Simulation summary

B27 titanium monosilicide, uniaxial strain ∥ [010]: -2.4%
functional: PBE
cell parameter a: 6.608 angstrom
b lattice parameter: 3.559 angstrom
lattice parameter c: 5.024 angstrom
D_calc: 4.269 g/cm3
mean distance to the closest neighbouring atom: 2.474 angstrom
minimum distance from Si to its nearest neighbors: 2.384 angstrom
experiment: TiSi (Pnma): a = 6.55, b = 3.64, c = 4.99 Å (published cell of synthetic TiSi, on the paper's own axes); unstrained TiSi (Pnma): density = 4.21 g/cm³ (X-ray)

MoSSe, 2D form
functional: PBEsol
enthalpy of formation: -0.59 eV atom⁻¹

aluminum orthoniobate (AlNbO4) [P-4m2], at a pressure of 10 GPa
functional: HSE06@PBE
calculated lowest direct bandgap: 4.421 eV

NaTiNBr [R3m]
functional: PET-OMat-S (machine-learned potential)
elastic constant C44: 22.87 GPa
Poisson's ratio νH in the Hill approximation: 0.274
longitudinal wave speed cL in a polycrystal: 5.273 km s⁻¹
shear sound speed (polycrystalline): 2.942 km s⁻¹
Debye temperature derived from elastic moduli: 382.1 K